{"formula": "Sn3HfSe6S2", "case": "2D sheet, -1.5% biaxial strain in its plane", "xc": "PBE0@PBE", "ionisation energy [eV]": 6.80}
{"formula": "MoSSe", "sg": "Cm, No. 8", "case": "+1.5% biaxial strain in the (100) plane, other dimensions held", "xc": "PBE+D3(BJ)", "calculated bandgap energy [eV]": 0.58, "measured": "MoSSe (P3m1): band gap 1.96 eV (film, 1 layer, 13 K, scanning tunnelling spectroscopy)"}
{"formula": "cubic SrF2", "xc": "LDA (VWN)+SOC", "calculated bandgap energy [eV]": 6.40}
{"formula": "Fe10LaTm4Si10", "sg": "I4/mmm, No. 139", "xc": "DFT-PBE", "formation energy per atom [eV atom⁻¹]": -0.66}
{"formula": "SnPbO3", "sg": "Pca21, No. 29", "xc": "MACE-MPA-0 (machine-learned potential)", "formation energy per atom [eV atom⁻¹]": -1.54}
{"formula": "VScSiGe", "sg": "Pmc21, No. 26", "case": "-0.8% biaxial strain in the (100) plane", "xc": "DFT-PBEsol", "DOS within ~0.2 eV of E_F [states/eV per atom]": 0.388, "elastic strain energy [meV per atom]": 1.342, "half-trace of the in-plane stress tensor (compression negative) [GPa]": -1.720}
{"formula": "NaLaSn2O6", "sg": "I-42m", "case": "+2% biaxial strain in the (110) plane", "xc": "MACE-MPA-0 (machine-learned potential)", "atomic volume [Å³ per atom]": 13.6}
{"formula": "TaTiCSi", "sg": "P4/mmm, No. 123", "xc": "MACE-MPA-0 (machine-learned potential)", "frequency of the lowest Γ-point optical mode (negative values denote imaginary frequencies) [cm^-1]": -158.5}
{"formula": "TiHf3O8", "sg": "Immm, No. 71", "case": "+0.75% biaxial strain in the (001) plane", "xc": "DFT-PBEsol", "distance from Ti to its farthest first-shell neighbor [Å]": 2.031, "relative change in the (001) interplanar spacing [%]": -0.262}
{"formula": "ScInAlN3", "sg": "Imm2", "xc": "DFT-PBEsol", "unit-cell parameter a [Å]": 3.102, "b [Å]": 4.478, "unit cell dimension c [Å]": 9.312, "volumetric mass density [g/cm3]": 5.875, "average nearest-neighbor distance [Å]": 2.125}
{"formula": "lanarkite (Pb2SO5)", "case": "+2% biaxial strain in the (001) plane, other dimensions held", "xc": "revPBE", "calculated direct gap E_g,dir [eV]": 3.239}
{"formula": "ZrNb5N6", "sg": "R32", "case": "+4.5% biaxial strain in the (10-10) plane", "xc": "DFT (r2SCAN)", "remark": "doubtful: the average over energy may be far from the value at the Fermi level itself, and can even change the other way", "DOS within ~0.4 eV of E_F [states/eV per atom]": 0.278}
{"formula": "ScInN2", "sg": "P3m1, No. 156", "xc": "DFT-PBEsol", "unit-cell parameter a [Å]": 3.536, "unit cell dimension c [Å]": 5.461, "volumetric mass density [g/cm3]": 5.274, "average nearest-neighbor distance [Å]": 2.111, "shortest N–neighbor distance in the first coordination shell [Å]": 2.094, "distance from N to its farthest first-shell neighbor [Å]": 2.178}
{"formula": "ZnCdMgS3", "sg": "P3m1, No. 156", "xc": "DFT-PBEsol", "frequency of the lowest Γ-point optical mode (negative values denote imaginary frequencies) [cm^-1]": 49.50, "relative permittivity ε_r (electronic contribution, averaged over directions)": 5.460, "mean long-wavelength refractive index": 2.337}
{"formula": "1T-VSe2", "sg": "P-3m1, No. 164", "case": "on the lattice of PtSe2", "xc": "PBE+D3(BJ)", "average nearest-neighbor distance [Å]": 2.526, "avg. NN distance at the V site (6 neighbors) [Å]": 2.526}
{"formula": "TiCoF6", "sg": "Fm-3m, No. 225", "xc": "DFT-PBEsol", "remark": "not the ground state; doubtful: the run may have ended in a false, metastable or unconverged electronic or spin state", "DOS within ~0.2 eV of E_F [states/eV per atom]": 0.805}
{"formula": "Sn3CdPb2Te6", "sg": "P4/mmm, No. 123", "case": "-1% uniaxial strain along [110]", "xc": "DFT-PBEsol", "elastic strain energy [meV per atom]": 1.448, "σ_uniaxial (tensile > 0) [GPa]": -1.316}
{"formula": "TiHfB2", "sg": "Pmc21, No. 26", "case": "+2% uniaxial strain along [100]", "xc": "rSCAN", "calculated bandgap energy [eV]": 0.00}
{"formula": "TiMoGe4", "sg": "P2/c", "xc": "DFT (r2SCAN)", "d_avg (Ge site to first-shell neighbours) [Å]": 2.853}
{"formula": "Pb2ZrTiO6", "sg": "Amm2", "xc": "SevenNet-0 (machine-learned potential)", "remark": "without LO-TO splitting", "ω_max(Γ) [cm^-1]": 779}
{"formula": "V5C2N3", "sg": "R-3m, No. 166", "xc": "DFT-PBEsol", "DOS within ~0.2 eV of E_F [states/eV per atom]": 0.738}
{"formula": "L11 CuNi", "case": "at 4.5 GPa", "xc": "DFT-PBEsol", "avg. Fermi velocity v_F [10⁵ m/s]": 3.561}
{"formula": "Sn2Rb2Cl3I3", "sg": "Pmmm, No. 47", "xc": "DFT-PBE", "distance from Rb to its farthest first-shell neighbor [Å]": 4.976}
{"formula": "GaAl2As3", "sg": "P3m1", "xc": "DFT-PBEsol", "unit-cell parameter a [Å]": 4.013, "unit cell dimension c [Å]": 9.823, "volumetric mass density [g/cm3]": 4.223, "average nearest-neighbor distance [Å]": 2.456}